With r²SCAN, we obtain for BaMnFeO₄ in Cmc2₁ a largest local spin magnetic moment μ_spin of 3.890 μB.

Calculations on TlCuMnO₂ in Pnma with PBE+U yield a largest local spin magnetic moment μ_spin of 4.310 μB.

Calculations on CdCl2-type nickelous chloride (P = 4.5 GPa) with PBE+D3(BJ) yield a largest local spin magnetic moment μ_spin of 1.424 μB. When NiCl2 (R-3m) at ambient pressure is measured, the ordered moment is 2.11 μB (for Ni).

Calculations on AgCrSSe in R3m with GGA-PBE yield a largest local spin magnetic moment μ_spin of 2.966 μB.

With WC, we obtain for EuSrAsI in R3m (+4.5% shear deformation between [1-100] and [0001]) a largest local spin magnetic moment μ_spin of 6.790 μB.

Calculations on Li₅Fe₂Mn₅O₁₂ in C2 with r²SCAN yield a largest local spin magnetic moment μ_spin of 4.230 μB.

Calculations on Cs₃MoF₆ in Fm-3m (P = 15 GPa) with GGA-PBE yield a largest local spin magnetic moment μ_spin of 1.520 μB.

Calculations on CuZn₂O₃ in R3 (P = 5 GPa) with LAK yield a largest local spin magnetic moment μ_spin of 0.661 μB.

Calculations on MnGa₄ in Im-3m ((001)-plane biaxial strain: +3.6%, cell clamped out of plane) with GGA-PBEsol yield a largest local spin magnetic moment μ_spin of 1.282 μB and a ⟨σ∥⟩ (tension positive) of 7.131 GPa. Experimentally, MnGa4 (Im-3m) has an ordered moment of 0.8 μB (for Mn, at 1.5 K, by neutron powder diffraction, on a polycrystal).

With GGA-PBEsol, we obtain for Ba₂CuS₃ in P-6 a largest local spin magnetic moment μ_spin of 0.143 μB.

Calculations on thortveitite-type dimanganese diphosphate in C2/m with HSE06 yield a largest local spin magnetic moment μ_spin of 4.278 μB.

With r²SCAN, we obtain for Ba₂CrAlO₅ in Imma a largest local spin magnetic moment μ_spin of 2.850 μB.

Calculations on MnZnTiO₄ in P4₁22 with r²SCAN yield a largest local spin magnetic moment μ_spin of 4.470 μB.

With LDA, we obtain for HfTi₂VO₈ in Cmmm ((010)-plane biaxial strain: +1.6%, cell clamped out of plane) a largest local spin magnetic moment μ_spin of 0.813 μB, an energy relative to the unstrained structure of 10.47 meV/atom and a ⟨σ∥⟩ (tension positive) of 10.12 GPa.

With r²SCAN, we obtain for Fe₂MnO₅ in Cmcm a largest local spin magnetic moment μ_spin of 4.130 μB.

With GGA-PBE, we obtain for La₂FeGaO₆ in R-3 (remark: not the ground state) a largest local spin magnetic moment μ_spin of 3.771 μB.

Calculations on Sr2Ni2Zn5F18 in P-1 with r²SCAN yield a largest local spin magnetic moment μ_spin of 1.760 μB.

With GGA-PBE, we obtain for terbium(III) nitride (TbN) in Fm-3m a largest local spin magnetic moment μ_spin of 5.876 μB, a Hill-averaged Poisson ratio of 0.190, a vL (polycrystal) of 5.488 km s⁻¹, a transverse sound velocity vt of the polycrystalline aggregate of 3.394 km s⁻¹ and a Debye temperature ΘD from the average sound velocity of 454.0 K. When TbN (Fm-3m) is measured, the ordered moment is 7 μB (powder, for Tb, neutron diffraction).

Calculations on CrF2 in P21/c (+1.5% uniaxial strain along [100]) with GGA-PBEsol yield a largest local spin magnetic moment μ_spin of 3.460 μB, an energy relative to the unstrained structure of 0.212 meV/atom and a σ_uniaxial (tensile > 0) of 0.560 GPa. When unstrained CrF2 (distorted rutile, P21/c) is measured, the ordered moment is 3.96 μB (for Cr).

With GGA-PBEsol, we obtain for CaMgMn2Bi4 in Pmm2 (at 4 GPa) a largest local spin magnetic moment μ_spin of 3.341 μB.

Calculations on MnCoGeSi₁₁ in P2₁ with GGA-PBE yield a largest local spin magnetic moment μ_spin of 0.000 μB.

With GGA-PBE, we obtain for BiPCr₂O₆ in R3 (remark: not the ground state) a largest local spin magnetic moment μ_spin of 2.321 μB and a hole effective mass mh* harmonically averaged over directions of 4.342 m0.

With LDA, we obtain for iron(III) oxychloride (FeOCl) in P2/c (+1% [100] uniaxial strain) a largest local spin magnetic moment μ_spin of 3.775 μB.

Calculations on Li₂NiMn₃O₈ in R-3m with r²SCAN (remark: not the ground state) yield a largest local spin magnetic moment μ_spin of 2.574 μB. When LiNi0.5Mn1.5O4 (P4332) is measured, the ordered moment is 2.8 μB (for Mn, at 5 K, by neutron diffraction, on a powder).

Calculations on Na4HgVO5 in Cmcm with PBE+U yield a largest local spin magnetic moment μ_spin of 0.970 μB.

Calculations on FeRh3AsP2 in Pnma with GGA-PBE yield a largest local spin magnetic moment μ_spin of 0.000 μB.

With GGA-PBE, we obtain for MgCoSn4 in I4/mcm a largest local spin magnetic moment μ_spin of 0.000 μB.

With GGA-PBE, we obtain for Na₂CoFeO₄ in P-3m1 a largest local spin magnetic moment μ_spin of 3.939 μB.

Calculations on Ba₂CrSi₂O₈ in P4bm with GGA-PBE (remark: doubtful) yield a largest local spin magnetic moment μ_spin of 1.467 μB.

Calculations on NiWO4 in P2/c (spins ferromagnetic) with PBE+U yield a largest local spin magnetic moment μ_spin of 1.715 μB. Experiment gives NiWO4 (P2/c) an ordered moment of 2.25 μB (for Ni, by neutron diffraction, on a single crystal).

Calculations on Gd₅Ni₂Al₂ in Pbam with PBE+U yield a largest local spin magnetic moment μ_spin of 7.020 μB.

With mBJ, we obtain for MgCo2O3 in P3m1 a largest local spin magnetic moment μ_spin of 2.735 μB.